First-principles data

In the lab, CaAgAs (P-62m) shows a volume of 21.32 Å³/atom (diffraction). CaAgAs (P63mc) was studied in DFT (LDA), where its mean atomic volume equals 20.4 A^3/atom.
Within BEEF-vdW, Ti4SnS10 (C2/m) (remark: doubtful: it includes the strain energy of another functional's geometry) is found to have an E_f of -1.13 eV per atom.
UV2 (Fd-3m, no. 227) was studied in DFT-PBEsol (remark: without LO-TO splitting), where its highest-frequency Γ mode without LO–TO splitting equals 347 1/cm.
Within DFT-PBEsol, Ti3Co7 (C2/m, no. 12) (at 2.5 GPa) is found to have a mean atomic volume of 11.1 A^3/atom.